Simulation summary

At the r2SCAN level, Rb4In4Po3Te in Cm shows an energy of formation of -0.75 eV/atom.
At the HSE06 level, MnIrCoSn in F-43m (remark: doubtful: it includes the strain energy of another functional's geometry) shows an energy of formation of -0.44 eV/atom.
According to r2SCAN, ScCoBC in Pm (33% unlike-species pairs, Pm ordering) has an energy of formation of -0.36 eV/atom.
At the PBEsol level, CoNiRu in P3m1 shows an energy of formation of 0.17 eV/atom.
At the MS0 level, ordered Zr0.5Ti0.25Hf0.25S2 in P-3m1 (remark: doubtful: it includes the strain energy of another functional's geometry) shows an energy of formation of -1.59 eV/atom.
At the HSE06 level, NiAg4 in Immm shows an energy of formation of 0.18 eV/atom.
At the MACE-MPA-0 (machine-learned potential) level, Fe2PtMn2Ni2 in C2/m shows an energy of formation of -0.08 eV/atom.
According to PBEsol, HfV2N2 in Immm has an energy of formation of -1.33 eV/atom.
At the PBEsol+D3 level, SrB2S4 in Cccm shows an energy of formation of -1.09 eV/atom.
At the SevenNet-0 (machine-learned potential) level, Sb4SiSe8 in F-43m shows an energy of formation of -0.28 eV/atom.
At the BEEF-vdW level, Cu7Fe in I4/mmm (remark: doubtful: it includes the strain energy of another functional's geometry) shows an energy of formation of 0.13 eV/atom.
At the PET-OMat-S (machine-learned potential) level, ReNiSn in P-43m shows an energy of formation of 0.46 eV/atom.
According to r2SCAN+rVV10, PS2 in P-3m1 has an energy of formation of -0.10 eV/atom.
At the r2SCAN+D3(BJ) level, InNbF8 in Amm2 shows an energy of formation of -3.08 eV/atom.
At the PET-OMat-S (machine-learned potential) level, Sb4MnSe8 in R-3m shows an energy of formation of -0.22 eV/atom.
According to PET-OMat-S (machine-learned potential), Mn3Ag2 in I4/mmm has an energy of formation of 0.17 eV/atom.
According to HSE06, ordered CaZr0.5Ti0.5O3 in P4/mmm (remark: doubtful: it includes the strain energy of another functional's geometry) has an energy of formation of -3.25 eV/atom.
According to r2SCAN, SrPd4O8 in R-3m has an energy of formation of -0.84 eV/atom.
At the r2SCAN level, Ca2FeMoO6 in Fm-3m shows an energy of formation of -2.54 eV/atom.
At the PET-OMat-S (machine-learned potential) level, ordered Hg0.5Zn0.5Se0.125S0.125Te0.75 in P1 shows an energy of formation of -0.32 eV/atom.
According to PET-MAD-S 1.6 (machine-learned potential), Li2SiF6 (lithium hexafluorosilicate) in P321 has an energy of formation of -3.40 eV/atom. Experiment gives it a formation enthalpy of -688.9 kcal/mol (298 K).
At the PBEsol level, ZrO2 in Pbcn shows an energy of formation of -3.52 eV/atom. In the lab, ZrO2 (α, monoclinic, P21/c) shows a formation enthalpy of -263.04 kcal/mol, or -3.8022 eV/atom (single crystal, 298.15 K).
According to PET-MAD-S 1.6 (machine-learned potential), GeBi2Te4 in R-3m (20% unlike-species pairs, R-3m ordering) (remark: doubtful: it includes the strain energy of another functional's geometry) has an energy of formation of -0.19 eV/atom. Experiment gives GeBi2Te4 (alloy, R-3m) a formation enthalpy of -0.1688 eV/atom (quantitative DTA).
According to BEEF-vdW, Pt2PdNi4 in R3m (FM spin arrangement) (remark: doubtful: it includes the strain energy of another functional's geometry) has an energy of formation of 0.07 eV/atom.
At the PBEsol level, LiAgAlInS4 in I-4 shows an energy of formation of -0.87 eV/atom.
At the r2SCAN level, Mg5Au3 in Cmmm shows an energy of formation of -0.52 eV/atom.
According to PET-OMat-S (machine-learned potential), Ta2MoAl8Ni in P3m1 has an energy of formation of -0.24 eV/atom.
At the PBEsol level, Ba2Pt4GeSb3 in P-4m2 shows an energy of formation of -0.79 eV/atom.
According to HSE06, AgAlS2 (silver aluminium sulfide) in Amm2 (remark: doubtful: it includes the strain energy of another functional's geometry) has an energy of formation of -0.71 eV/atom.
At the HSE06 level, Ta3TiC2Ge2 in P3m1 shows an energy of formation of -0.68 eV/atom.
At the r2SCAN level, Ca2CdH6 in I4/mmm shows an energy of formation of -0.31 eV/atom.
At the PBEsol level, MgPb3Se2Te2 in R3m shows an energy of formation of -0.57 eV/atom.